First-principles data

We ran r2SCAN on TaPd [P4/nmm] (+0.8% uniaxial strain along [100]) and found that its DOS within ~0.2 eV of E$_{F}$ is 0.506 states/eV per atom, its ⟨v$_{F}$⟩ is 4.758 10⁵ m/s, its energy difference ΔE with respect to the unstrained lattice is 0.325 meV per atom and its uniaxial stress (tension positive) is 0.838 GPa.
We ran r2SCAN on BaGaInS$_{4}$ [P4/nbm, #125] and found that its formation enthalpy is -1.33 eV atom⁻¹.
We ran DD-r2SCANH on AlSiCN [P3m1, #156] (uniaxial strain ∥ [11$\bar{2}$0]: -2.4%, transverse dimensions constant) and found that its computed electronic band gap is 4.70 eV.
We ran PET-OMAD-S (machine-learned potential) on Ba$_{2}$CaAl$_{2}$As$_{4}$ [C2/m, #12] and found that its lowest optical-branch frequency at the BZ center (negative for an imaginary mode) is 56.16 1/cm, its direction-averaged lattice contribution to the thermal conductivity at 300 K is 2.083 W/m-K and its orientation-averaged phonon thermal conductivity at 300 K for isotopically pure material is 2.088 W/m-K.
We ran PET-OMAD-S (machine-learned potential) on TiWGeSi$_{3}$ [P4mm, #99] and found that its mean atomic volume is 14.0 Å³ per atom.
We ran PET-OMAD-S (machine-learned potential) on BaAg$_{2}$Sn$_{2}$ [I4/mmm, #139] (under biaxial strain of +0.75% in the (100) plane) (remark: without LO-TO splitting) and found that its highest Γ-point phonon frequency is 154 1/cm.
When Ba$_{10}$SbP$_{7}$ [C2, #5] is calculated with PBEsol, the mean atomic volume is 32.3 Å³ per atom.
When Ba$_{2}$CoAgC [P4/mmm, #123] (at a pressure of 1.5 GPa) is calculated with r2SCAN, the dilatation ΔV/V is -2.722 %.
When YPt$_{2}$Si$_{2}$ [I4/mmm, #139] is calculated with PBEsol, the DOS within ~0.2 eV of E$_{F}$ is 0.600 states/eV per atom.
We ran LDA on MoCl$_{3}$ [R$\bar{3}$c, #167] and found that its lowest optical-branch frequency at the BZ center (negative for an imaginary mode) is 117.2 1/cm.
When GaAlB$_{2}$N$_{4}$ [Amm2, #38] (under biaxial strain of -1.5% in the (001) plane) is calculated with r2SCAN, the mean atomic volume is 8.1 Å³ per atom.
We ran r2SCAN on Fr2CsH3 [I4/mmm] and found that its lowest optical-branch frequency at the BZ center (negative for an imaginary mode) is 22.15 1/cm, its mean clamped-ion dielectric constant is 3.072, its zero-frequency electronic refractive index (directional average) is 1.753 and its n$_{e}$ − n$_{o}$ is -0.002.
When Ag$_{2}$GaAlS$_{4}$ [I$\bar{4}$, #82] is calculated with PBEsol, the computed direct gap E$_{g}$,dir is 1.393 eV.
We ran CHGNet 0.3.0+D3(BJ) (machine-learned potential) on davemaoite (CaSiO$_{3}$) [Pm$\bar{3}$m, #221] (under biaxial strain of +3% in the (110) plane) and found that its mean atomic volume is 9.6 Å³ per atom. Measurements on unstrained CaSiO3 (P-1) find a volume of 13.36 Å³/atom (diffraction).
When YScAl$_{2}$N$_{4}$ [P4/mmm, #123] is calculated with HSE06, the computed electronic band gap is 1.77 eV.
We ran r2SCAN on MgHg$_{4}$O$_{5}$ [I$\bar{4}$, #82] and found that its Γ-point frequency of the computational cell's topmost phonon branch is 511.8 1/cm.
We ran r2SCAN on RbSnInBr$_{4}$Cl$_{2}$ [C2, #5] (-2.4% (001) biaxial strain, out-of-plane dimension fixed) and found that its lowest optical-branch frequency at the BZ center (negative for an imaginary mode) is -29.62 1/cm, its mean clamped-ion dielectric constant is 3.262 and its zero-frequency electronic refractive index (directional average) is 1.806.
When GeSi$_{3}$O$_{8}$ [P2/m, #10] is calculated with r2SCAN, the elastic Debye temperature θ$_{D}$ is 1061 K.
We ran r2SCAN+D3(BJ) on Se2Cl [C2/m] and found that its a is 12.57 angstrom, its lattice constant b is 3.570 angstrom, its c is 7.604 angstrom, its ρ is 4.168 g/cm^3, its mean distance to the closest neighbouring atom is 2.522 angstrom and its conventional unit-cell parameter β is 115.4 deg.
We ran OFR2 on hexagonal WC [P-6m2] (-1.5% biaxial strain in the (11-20) plane) and found that its DOS within ~0.2 eV of E$_{F}$ is 0.147 states/eV per atom, its energy difference ΔE with respect to the unstrained lattice is 13.76 meV per atom and its mean biaxial stress (tension positive) is -13.94 GPa.
When ScCu$_{4}$Cd [F$\bar{4}$3m, #216] (under biaxial strain of -1.2% in the (110) plane) is calculated with optPBE-vdW, the mean atomic volume is 14.7 Å³ per atom.
When BaIr$_{2}$P$_{2}$ [I4/mmm, #139] is calculated with HSE06, the computed electronic band gap is 0.00 eV.
We ran r2SCAN on CsLiCu$_{2}$Br$_{4}$ [I222, #23] (+1% uniaxial strain parallel to [100]) and found that its computed electronic band gap is 2.62 eV.
We ran r2SCAN on 2H-ScCuO2 [P63/mmc] (+3.38% shear strain between [0001] and [11-20]) (remark: without LO-TO splitting) and found that its highest Γ-point phonon frequency is 748 1/cm.